Computed values

* 2H-WSe2, biaxial ε_∥ = +1.5%, (0001) plane: r2SCANh calculated band gap 1.49 eV [measured: unstrained WSe2 (2H, P63/mmc): band gap = 1.2 eV (bulk, indirect)]
* ZrSn2S2Se4 (space group C2/m), at 2 GPa: r2SCAN+D3(BJ) atomic volume 23.8 Å3/atom
* wurtzite-stannite Cu2ZnSiS4, +0.75% axial strain in the [001] direction: r2SCAN meta-GGA atomic volume 18.0 Å3/atom [measured: unstrained Cu2ZnSiS4 (Pmn21): volume = 18.26 Å³/atom (296 K, diffraction)]
* intermetallic Au2CuAl3 (space group P-3m1): DFT-LDA D(E) averaged from about 0.2 eV below to about 0.2 eV above E_F 0.250 states/eV per atom
* ordered Hf0.75Ti0.25Se2 (space group P1): r2SCAN meta-GGA calculated band gap 0.52 eV
* BI3 (space group P63/m): DFT-LDA (remark: without LO-TO splitting) highest Γ-point phonon frequency 697 1/cm
* MgHg2S3 (space group P3m1): PET-OMAD-S (machine-learned potential) (remark: without LO-TO splitting) highest Γ-point phonon frequency 350 1/cm
* Pb3Ge2Si (space group Imm2): HSE06 hybrid DFT D(E) averaged from about 0.2 eV below to about 0.2 eV above E_F 0.089 states/eV per atom
* TiCo2Ni (space group P4/mmm): EAM (force field) single-crystal elastic constant C44 87.16 GPa, Hill-averaged Poisson ratio 0.333, polycrystalline longitudinal sound velocity 5.428 km s⁻¹, S-wave velocity of the polycrystalline material 2.714 km s⁻¹, θ_D from the mean sound velocity 390.6 K
* AlB2P3 (space group P3m1), at 4 GPa: DFT (PBEsol) (remark: without LO-TO splitting) highest Γ-point phonon frequency 760 1/cm
* NiAs-type SnCu (space group P63/mmc), biaxial ε_∥ = +1.2%, (10-10) plane: DFT-LDA D(E) averaged from about 0.2 eV below to about 0.2 eV above E_F 0.337 states/eV per atom, average band velocity magnitude at E_F 11.51 10⁵ m/s
* ordered Sn0.5Ge0.25Si0.25 (space group Fmm2): PET-MAD-S 1.6 (machine-learned potential) K_0 51 GPa
* intermetallic Zr2Ir3In2 (space group R-3m): DFT (PBEsol) resistivity ρ at 300 K 16.6 μΩ cm
* NaHBrI (space group Pm): r2SCAN meta-GGA ρ 3.042 g/cc, mean nearest-neighbor separation 2.121 Å, unit-cell parameter a 4.402 Å, b-axis lattice constant 4.265 Å, cell parameter along the c axis 6.789 Å, conventional unit cell angle β 98.77 °
* TiS (space group P63/mmc): r2SCAN meta-GGA atomic volume 14.8 Å3/atom [measured: volume = 15.18 Å³/atom (diffraction)]
* B4 ZnO, biaxial ε_∥ = +1.6%, (11-20) plane: r2SCAN meta-GGA strain-induced change in total energy 3.909 meV atom⁻¹, average of the two in-plane principal stresses (tension taken as positive) 3.196 GPa
* zirconium titanium selenide ZrTi2Se6 (space group R-3), biaxial ε_∥ = +3%, (0001) plane: optB86b-vdW calculated band gap 0.00 eV
* intermetallic Ti3TaAl4 (space group C2/m): EAM (force field) lowest zone-center optical phonon frequency (negative if imaginary) -54.30 1/cm
* ordered Si0.5Sn0.5 (space group Pmma): r2SCAN meta-GGA arithmetic mean of the Voigt and Reuss shear moduli 39.35 GPa, Hill-averaged Young's modulus 97.60 GPa, Hill-averaged Poisson ratio 0.240, hardness (Vickers, empirical estimate) 5.942 GPa, polycrystalline longitudinal sound velocity 5.044 km s⁻¹, S-wave velocity of the polycrystalline material 2.950 km s⁻¹
* ClI (space group P21/c): rVV10 atomic volume 37.3 Å3/atom
* ordered MgNi2As0.5P1.5 (space group Amm2), [100], [001] shear strain component = +1.8%: DFT (PBEsol) lowest zone-center optical phonon frequency (negative if imaginary) 72.01 1/cm
* Y3InN (space group Pm-3m): DFT (PBEsol) resistivity ρ at 300 K 22.7 μΩ cm
* cesium potassium sodium antimonide CsKNaSb (space group P-3m1): DD-r2SCANH calculated band gap 1.42 eV
* Ti2Al (space group P-62m): r2SCAN meta-GGA calculated band gap 0.00 eV
* InHf2Ti (space group P4/mmm): mBEEF D(E) averaged from about 0.2 eV below to about 0.2 eV above E_F 0.947 states/eV per atom, average band velocity magnitude at E_F 3.017 10⁵ m/s
* Sc3C2 (space group R-3m): r2SCAN meta-GGA (remark: without LO-TO splitting) highest Γ-point phonon frequency 618 1/cm
* γ-Mg2SiO4, biaxial ε_∥ = -3.6%, (001) plane: r2SCAN+D3(BJ) (remark: without LO-TO splitting) highest Γ-point phonon frequency 896 1/cm [measured: unstrained Mg2SiO4 (spinel, Fd-3m): highest zone-centre phonon = 837 cm⁻¹ (powder, micro-Raman)]
* calcium tantalum nitride Ca3TaN3 (space group Cmcm): DFT (PBEsol) reciprocal of the direction-averaged inverse hole effective mass 0.444 m_0, arithmetic mean of the Voigt and Reuss shear moduli 47.28 GPa, Hill-averaged Young's modulus 120.0 GPa, Hill-averaged Poisson ratio 0.269, polycrystalline longitudinal sound velocity 5.540 km s⁻¹
* platinum selenide PtSe (space group P42/mmc): PET-MAD-S 1.6 (machine-learned potential) atomic volume 21.8 Å3/atom
* ordered Cd0.4Hg0.6S (space group R3m): DFT (PBEsol) lowest zone-center optical phonon frequency (negative if imaginary) 20.04 1/cm, mean κ_lat (T = 300 K) 1.814 W m⁻¹ K⁻¹, phonon thermal conductivity perpendicular to the c-axis at 300 K 2.115 W m⁻¹ K⁻¹, average lattice thermal conductivity of the isotopically pure crystal at 300 K 1.834 W m⁻¹ K⁻¹
* Cs2KZrOH5 (space group I4mm), +0.5% uniaxial strain along [100]: DFT (PBEsol) strain-induced change in total energy 0.048 meV atom⁻¹, applied uniaxial stress (σ > 0 for tension) 0.153 GPa
* AgC4N3 (space group Ima2): DFT-LDA calculated direct gap E_g,dir 3.458 eV